First-principles data

According to r2SCAN, CdHgC2N4 (R-3m) (2 + 2 superlattice) has a heat of formation of 0.21 eV/atom.
At the HSE06 level, MoWCoNi intermetallic (P4/nmm, #129) ((1,1) superlattice) shows a computed energy band gap of 0.00 eV.
According to PBEsol, MnSnNi<sub>6</sub> intermetallic (P4/mmm, #123) ((2,2) superlattice) has a heat of formation of -0.15 eV/atom.
According to OFR2, WPt<sub>2</sub> intermetallic (Immm, #71) has a D(E) averaged from about 0.4 eV below to about 0.4 eV above E<sub>F</sub> of 0.527 states/eV per atom.
At the r2SCAN level, Ca<sub>2</sub>HfTiSb<sub>4</sub> (calcium hafnium titanium antimonide) (P2<sub>1</sub>/m, #11) ((2,2) superlattice) shows a heat of formation of -0.85 eV/atom.
According to MACE-MPA-0 (machine-learned potential), zirconium titanate (P2<sub>1</sub>/m, #11) ((4,4) superlattice) has a mean atomic volume of 13.6 Å³/atom.
According to PBEsol+SOC, PtMn<sub>2</sub>Ni<sub>2</sub> intermetallic (P4/m, #83) ((1,1) superlattice) has a D(E) averaged from about 0.4 eV below to about 0.4 eV above E<sub>F</sub> of 0.885 states/eV per atom, a highest spin magnetic moment among all atomic sites of 3.469 Bohr magnetons and a maximum absolute local orbital moment of 0.040 Bohr magnetons.
According to HSE06, B2 ruthenium aluminide (remark: doubtful: it includes the strain energy of another functional's geometry) has a heat of formation of -0.82 eV/atom. Experiment gives it a formation enthalpy of -124.1 kJ/mol (powder, direct synthesis calorimetry).
According to HSE06, CsBaSb (cesium barium antimonide) (P4/nmm, #129) has a heat of formation of -0.89 eV/atom.
At the PET-OMat-S (machine-learned potential) level, MnFeAl4 (P4/mmm) shows a G<sub>VRH</sub> of 71.15 GPa, a Young's modulus (Voigt–Reuss–Hill average) of 182.3 GPa, a C<sub>11</sub> of 178.5 GPa, a C<sub>12</sub> of 140.6 GPa, a C<sub>13</sub> of 104.5 GPa and a C<sub>33</sub> of 195.3 GPa.
According to EV93, Cr<sub>3</sub>Ge (chromium germanide) (Pm-3n, #223) has a computed energy band gap of 0.00 eV. In the lab, it shows a band gap of 0 eV (A15, a metal, no gap).
At the PBEsol level, SrAuBi intermetallic (P6<sub>3</sub>mc, #186) shows a mean atomic volume of 28.6 Å³/atom. In the lab, SrAuBi (P63/mmc) shows a volume of 28.80 Å³/atom (diffraction).